First-principles data

Task: estimate the PBEsol result for CrEuHfKO6 in F-43m, cubic.
Answer: volume 12.0 Å³ per atom

In the lab, unstrained K2NaAlF6 (Fm-3m) shows a volume of 13.36 Å³/atom (diffraction).
Q: What does PET-OMat-S (machine-learned potential) give for K2NaAlF6 in Fm-3m (+3% biaxial strain in the (110) plane)?
A: The volume is 14.6 Å³ per atom.

Task: estimate the PBE+D3(BJ) result for BiSb3Te6 in Pm, monoclinic.
Answer: volume 32.0 Å³ per atom

Task: estimate the MACE-MPA-0 (machine-learned potential) result for CoHf2PtSi4 in Pm, monoclinic (remark: doubtful: it relaxed to a cell whose proportions differ from the given one's by over 8%).
Answer: volume 15.6 Å³ per atom